We ran DFT-LDA on orthorhombic CoWP (space group Pnma) and found that its electronic density of states near the Fermi level (within about 0.4 eV) is 0.644 states/eV per atom. We ran vdW-DF-C09 on Ni incorporated on the Pt sublattice (next to 2 Li and 10 Pt) in cubic LiPt7 (space group Fm-3m) (1 in 28) and found that its electronic density of states near the Fermi level (within about 0.4 eV) is 0.994 states/eV per atom. We ran GGA-PBE on Zn incorporated on the Si sublattice in orthorhombic titanium monosilicide (TiSi) (space group Pnma) (under +2.4% of biaxial strain in the (100) plane, 12.5% Zn) and found that its electronic density of states near the Fermi level (within about 0.4 eV) is 0.537 states/eV per atom. We ran SCAN on a neutral H interstitial defect in tetragonal NaAlSi (space group P4/nmm) (under +0.75% of biaxial strain in the (001) plane, 24-atom cell) and found that its electronic density of states near the Fermi level (within about 0.4 eV) is 0.140 states/eV per atom. We ran GGA-PBEsol on Mg incorporated on the Ni sublattice (4-fold site) in tetragonal trinickel tetrasulfide (Ni3S4) (space group I41/amd) (1 in 12) and found that its electronic density of states near the Fermi level (within about 0.4 eV) is 0.611 states/eV per atom. When hexagonal RbAu4In6 (space group P-6m2) is calculated with DFT-LDA, the electronic density of states near the Fermi level (within about 0.4 eV) is 0.344 states/eV per atom. When Bi substituting for Se (next to 2 Hf and 1 Ta) in a sheet of HfTaSe4 (4.17% Bi) is calculated with DFT-LDA, the electronic density of states near the Fermi level (within about 0.4 eV) is 0.363 states/eV per atom. We ran rev-vdW-DF2 on the neutral Zr vacancy in rhombohedral ZrTa4C5 (space group R-3m) (40-atom cell) and found that its electronic density of states near the Fermi level (within about 0.4 eV) is 0.280 states/eV per atom. We ran GGA-PBE on ScCd3 (space group P63/mmc) and found that its electronic density of states near the Fermi level (within about 0.4 eV) is 0.609 states/eV per atom. When Cl incorporated on the Te sublattice in trigonal PtSTe (space group P-3m1) (1 in 8) is calculated with PBE+D3(BJ) (remark: doubtful: it relaxed to a cell whose proportions differ from the given one's by over 8%), the electronic density of states near the Fermi level (within about 0.4 eV) is 0.382 states/eV per atom. When Ni substituting for Si in tetragonal WSi2 (space group I4/mmm) (under -3.6% of biaxial strain in the (001) plane, 10% Ni) is calculated with DFT-LDA, the electronic density of states near the Fermi level (within about 0.4 eV) is 0.357 states/eV per atom. We ran GGA-PBE on Au substituting for Ni in hexagonal MnNiGe (space group P63/mmc) (8.33% Au) and found that its electronic density of states near the Fermi level (within about 0.4 eV) is 0.675 states/eV per atom, its near-EF spin polarization is -16.55 %, its net magnetic moment of the simulation cell (spin only) is 35.61 μB and its maximum spin magnetic moment on a single atom is 2.925 μB. When CuAl (space group Pm-3m) is calculated with GGA-PBE, the electronic density of states near the Fermi level (within about 0.4 eV) is 0.322 states/eV per atom. When FeCr2S4 (space group I41/amd) is calculated with DFT-LDA, the electronic density of states near the Fermi level (within about 0.4 eV) is 0.579 states/eV per atom, the near-EF spin polarization is 74.11 % and the maximum spin magnetic moment on a single atom is 2.844 μB. Measurements on FeCr2S4 (Fd-3m) find an ordered moment of 4.2 μB (powder, for Fe, neutron diffraction). When the neutral Li vacancy (site 2 of 2) in monoclinic LiCdGa2 (space group P2/m) (24-atom cell) is calculated with r2SCAN+D3(BJ) (remark: doubtful: the k-mesh, or the interpolation on it, may be too coarse), the electronic density of states near the Fermi level (within about 0.4 eV) is 0.295 states/eV per atom. We ran RPBE on FeNiTlS2 (space group I-4m2) (remark: not the ground state) and found that its electronic density of states near the Fermi level (within about 0.4 eV) is 0.653 states/eV per atom, its near-EF spin polarization is 26.66 % and its maximum spin magnetic moment on a single atom is 1.698 μB.